Calculated properties

## AuInSe2 (space group R-3m)
PET-OMAD-S (machine-learned potential) results
E_f: -0.24 eV per atom

## Mg1 O6 Sb2 (space group C2/m)
hybrid DFT (HSE06) results
E_f: -1.58 eV per atom
lab value: Mg1 O6 Sb2 (P42/mnm): formation enthalpy -1733 kJ/mol (at 298 K, from the Gibbs energy and entropy)

## Co1 Pt3 (space group I4/mmm)
hybrid DFT (HSE06) results
E_f: -0.30 eV per atom

## RbPtF6 (space group R-3m)
DFT (r2SCAN) results
E_f: -1.92 eV per atom

## Ta4WMoPt2 (space group Amm2)
PET-OMAD-S (machine-learned potential) results
E_f: -0.34 eV per atom

## S3 Se1 Sn2 (space group P3m1)
r2SCAN+D3(BJ) results
remark: doubtful: it relaxed to a cell whose proportions differ from the given one's by over 8%
E_f: -0.23 eV per atom

## Ag2 Ba1 Sb2 Sr1 (space group P-4m2)
SCAN+rVV10 results
E_f: -0.53 eV per atom

## CuSiS3 (space group Pmma)
TM results
remark: doubtful: it includes the strain energy of another functional's geometry
E_f: -0.39 eV per atom

## Y2AuGe (space group Amm2)
DFT-PBEsol results
E_f: -0.93 eV per atom

## As1 Bi2 Sb1 Sc4 (space group P2/m)
PET-MAD-S 1.6 (machine-learned potential) results
E_f: -1.10 eV per atom

## CaAuZn2Sn (space group I4mm)
LAK results
remark: doubtful: it includes the strain energy of another functional's geometry
E_f: -0.35 eV per atom

## As4 Si3 (space group P-43m)
DFT (r2SCAN) results
E_f: -0.06 eV per atom

## Cd1 Pb2 Se2 Te1 (space group P3m1)
BEEF-vdW results
E_f: -0.49 eV per atom

## Mo3 Nb2 Pt1 Ta2 (space group Pmmm)
MACE-MPA-0 (machine-learned potential) results
E_f: -0.25 eV per atom

## GdIr (space group P63/mmc)
hybrid DFT (HSE06) results
E_f: -0.72 eV per atom

## Al3 B1 Ga1 Sb5 (space group R3m)
PBEsol+D3(BJ) results
remark: doubtful: it includes the strain energy of another functional's geometry
E_f: 0.17 eV per atom

## Al1 La2 Y1 (space group I-4m2)
PET-MAD-S 1.6 (machine-learned potential) results
E_f: -0.17 eV per atom

## Sr2SnS3Se (space group Ama2)
MACE-MPA-0 (machine-learned potential) results
E_f: -1.38 eV per atom

## Hf3Cu2Ag (space group Cmm2)
DFT-PBEsol results
E_f: -0.13 eV per atom

## LaAuF6 (space group Fm-3m)
hybrid DFT (HSE06) results
E_f: -2.36 eV per atom

## Al3 Fe2 Ga1 (space group C2)
DFT-PBEsol results
E_f: -0.31 eV per atom

## Cd2 Pb1 S3 (space group Imm2)
MACE-MPA-0 (machine-learned potential) results
E_f: -0.52 eV per atom

## Al1 V3 (space group Pm-3n)
AM05 results
E_f: -0.13 eV per atom

## Ag1 Ga1 Mn2 Se4 (space group I-42m)
hybrid DFT (HSE06) results
remark: not the ground state
E_f: -0.81 eV per atom